Simulation summary

With DFT (r2SCAN), we obtain for ScGaAl2N4 (space group R3m, No. 160) ((0001) plane strained biaxially by +1.5%) an a of 3.241 Å, a c lattice constant of 31.48 Å, a density of 3.908 g/cm3, an average nearest-neighbour interatomic distance of 1.938 Å, a min. Sc–1NN distance of 2.039 Å and a first-shell Sc bond distance (max.) of 2.129 Å. With r2SCAN+D3(BJ), we obtain for ZrTi2Se6 (space group P-3m1, No. 164) (-3.6% uniaxial strain parallel to [1-100]) an a of 3.539 Å, a c lattice constant of 18.33 Å, a density of 5.402 g/cm3, an average nearest-neighbour interatomic distance of 2.568 Å, a min. Ti–1NN distance of 2.533 Å and a first-shell Ti bond distance (max.) of 2.567 Å. With DFT (r2SCAN), we obtain for Re3Si4 (space group I4/mmm) (at 16 GPa) an a of 3.003 Å, a c lattice constant of 19.15 Å, a density of 12.90 g/cm3, an average nearest-neighbour interatomic distance of 2.483 Å, a min. Si–1NN distance of 2.439 Å and a first-shell Si bond distance (max.) of 3.003 Å. With DFT (r2SCAN), we obtain for In5GaN6 (space group P31m) an a of 6.038 Å, a c lattice constant of 5.626 Å, a density of 6.805 g/cm3 and an average nearest-neighbour interatomic distance of 2.070 Å. With DFT (r2SCAN), we obtain for La2BiO2 (space group I4/mmm) (-0.8% biaxial strain in the (001) plane) an a of 4.045 Å, a c lattice constant of 14.33 Å, a density of 7.345 g/cm3, an average nearest-neighbour interatomic distance of 2.635 Å, a min. La–1NN distance of 2.367 Å and a first-shell La bond distance (max.) of 2.367 Å. Measurements on unstrained La2BiO2 (I4/mmm) find a = 4.084 Å (powder). Calculations on Ni5Li (space group P4/mmm, No. 123) with DFT (r2SCAN) yield an a of 2.452 Å, a c lattice constant of 10.90 Å, a density of 7.612 g/cm3 and an average nearest-neighbour interatomic distance of 2.435 Å. With DFT (r2SCAN), we obtain for BaMgAu2Al2 (space group P-3m1, No. 164) an a of 4.495 Å, a c lattice constant of 7.950 Å, a density of 7.276 g/cm3 and an average nearest-neighbour interatomic distance of 2.829 Å. With DFT (r2SCAN), we obtain for Ba2Nb2O7 (space group C2/m, No. 12) (-1.5% uniaxial strain parallel to [010]) an a of 8.032 Å, a b lattice parameter of 10.34 Å, a c lattice constant of 5.480 Å, a density of 4.252 g/cm3, an average nearest-neighbour interatomic distance of 1.991 Å and a min. O–1NN distance of 1.829 Å. Calculations on MgAg2SnS4 (space group P-42m) with DFT (r2SCAN) yield an a of 5.646 Å, a c lattice constant of 5.971 Å, a density of 4.248 g/cm3 and an average nearest-neighbour interatomic distance of 2.458 Å. With DFT (r2SCAN), we obtain for 1T-PdSe2 (-2% uniaxial strain parallel to [0001]) an a of 3.771 Å, a c lattice constant of 4.929 Å, a density of 7.232 g/cm3, an average nearest-neighbour interatomic distance of 2.529 Å, a min. Pd–1NN distance of 2.529 Å and a first-shell Pd bond distance (max.) of 2.529 Å. When unstrained PdSe2 (distorted pyrite-type orthorhombic, Pbca) is measured, the density is 6.77 g/cm³. With DFT (r2SCAN), we obtain for Mo3WN4 (space group P-6m2) an a of 5.719 Å, a c lattice constant of 2.858 Å, a density of 10.83 g/cm3, an average nearest-neighbour interatomic distance of 2.159 Å and an average nearest-neighbor distance around Mo (CN = 6) of 2.189 Å. Calculations on CdHg2ZnS4 (space group Cm, No. 8) with hybrid DFT (HSE06) yield an a of 13.59 Å, a b lattice parameter of 4.080 Å, a c lattice constant of 7.089 Å, a density of 6.064 g/cm3, an average nearest-neighbour interatomic distance of 2.452 Å and a conventional unit cell angle β of 99.81 deg.